Computed values

Within hybrid DFT (HSE06), InZn2Sn (No. 225) (remark: doubtful) is found to have an average vF of 9.197 10⁵ m/s. Re3N (P-6m2) was studied in DFT (LDA), where its density of states within about 0.2 eV of the Fermi energy equals 0.435 states/eV per atom and its average vF equals 6.176 10⁵ m/s. Na2ZnSnTe4 (No. 82) was studied in hybrid DFT (HSE06), where its electron effective mass m* equals 0.26 mₑ. 1T-TiTe2 (uniaxially strained by +1% along [1-100]) was studied in HSE06+D3(BJ), where its computed bandgap equals 0.00 eV. When unstrained TiTe2 (P-3m1) is measured, the band gap is 0 eV (metallic, no gap).